cubic AlP was studied in GGA-PBEsol, where its isotropic shear modulus μ (Hill approximation) equals 45.50 GPa, its Hill-averaged Young's modulus equals 116.2 GPa, its second-order elastic constant C11 equals 127.8 GPa, its second-order elastic constant C12 equals 66.32 GPa, its second-order elastic constant C44 equals 59.17 GPa and its ν_H equals 0.277.
Within GGA-PBE, Cs2Y2Cd2TeSe5 (Amm2) is found to have a theoretical density of 4.788 g/cc, a mean nearest-neighbor separation of 2.895 angstrom, a lattice constant a of 11.42 angstrom, a cell parameter along the b axis of 4.331 angstrom, a lattice constant c of 16.69 angstrom and an average distance d_avg from Se to the 3 nearest atoms of 2.821 angstrom.
Mn2BiSbSe4I2 (Cm) was studied in HSE, where its net magnetization equals 1.00 Bohr magnetons per atom.
A sheet of graphite (C) (P63/mmc) (1-layer slab) was studied in vdW-DF-cx (remark: doubtful), where its vacuum work function equals 4.52 eV. In the lab, C (graphene, P63/mmc) shows a work function of 4.6 eV (monolayer).
Within GGA-PBE, Ga substituting for Si in α-quartz SiO2 (P3121) (1 in 9) is found to have a total spin moment m_s of the cell of 1 μ_B and a largest on-site spin moment of 0.152 μ_B.
Within revPBE, InAlO3 (R32) is found to have a volume per atom of 11.0 A^3/atom.
Within GGA-PBE, GaAlP2 (R3m) is found to have a second-order elastic constant C44 of 43.45 GPa.
A neutral N interstitial in Hf2Zr2C3N (R-3m) (32-atom cell) was studied in GGA-PBEsol, where its DOS near E_F (about ±0.4 eV) equals 0.167 states/eV per atom.
A sheet of Sb2STe2 (R3m) (1-layer slab) was studied in PBE+D3(BJ), where its ΔH_f equals -0.09 eV per atom.
Within LDA, Sb incorporated on the Se sublattice (site 1 of 3) in Mg4SSe3 (R3m) (1/12 substitution) is found to have a lattice constant a of 4.106 angstrom, a lattice constant c of 40.98 angstrom, an average distance from the impurity site to the 4 nearest atoms of 2.720 angstrom and a relative change in volume per atom of 1.713 %.
Within GGA-PBE, the (101) surface of L10 PdPt (P4/mmm) (6.8 Å film) is found to have a surface formation energy of 1.47 J m⁻².
Within rigid-ion Morse (force field), Al4ZrTiO10 (Amm2) (remark: doubtful: the cell and its end members may not have kept one structure) is found to have an enthalpy of mixing ΔH_mix from the Cmcm end members Al2TiO5 and Al2ZrO5 of 13.19 meV/atom.
Within GGA-PBEsol, the ZrRuP(001) surface (Pnma) (slab thickness = 3.6 Å) is found to have a surface formation energy of 2.37 J m⁻².
V substituting for Ta (site 2 of 2) in Ta3WN4 (P-6m2) (1 in 12) was studied in LAK, where its DOS near E_F (about ±0.4 eV) equals 0.256 states/eV per atom.
A sheet of TeCrO6 (Pm) (2 layers thick) was studied in HSE (remark: doubtful), where its ionization potential (IP) equals 8.22 eV.
the TaPtAl2(010) surface (Pmc21) (slab thickness = 17.0 Å) was studied in r²SCAN, where its vacuum work function equals 4.12 eV.
Within PW91, ZrTi2C (P63/mmc) is found to have a DOS near E_F (about ±0.4 eV) of 0.828 states/eV per atom.
Within GGA-PBEsol, Cu2Zn (I4/mmm) is found to have a DOS near E_F (about ±0.4 eV) of 0.285 states/eV per atom.
Within GGA-PBEsol, BaSrHf2O6 (Cmmm) is found to have a volume per atom of 14.1 A^3/atom.
Within CHGNet 0.3.0 (machine-learned potential), L11 NiCu is found to have a volume per atom of 11.2 A^3/atom.
Fe2CoNi (P4/mmm) was studied in WC, where its DOS near E_F (about ±0.2 eV) equals 1.156 states/eV per atom, its average v_F equals 2.389 10⁵ m/s, its spin polarization P close to the Fermi level equals -74.92 % and its largest on-site spin moment equals 2.768 μ_B.
Within r²SCAN, Cd incorporated on the Bi sublattice in YBi2O4Cl (P4/mmm) (25% Cd doping) (remark: doubtful) is found to have an average distance from the impurity site to the 4 nearest atoms of 2.209 angstrom.
Within GGA-PBE, the BaHfTe3(100) surface (Pnma) (slab thickness = 12.0 Å) is found to have an electron affinity χ of 4.36 eV.
Within LDA, FePd (P63/mmc) is found to have a net magnetization of 1.54 Bohr magnetons per atom. Measurements on FePd (alloy, Fm-3m) find a saturation moment per atom of 1.685 μB (magnetic induction).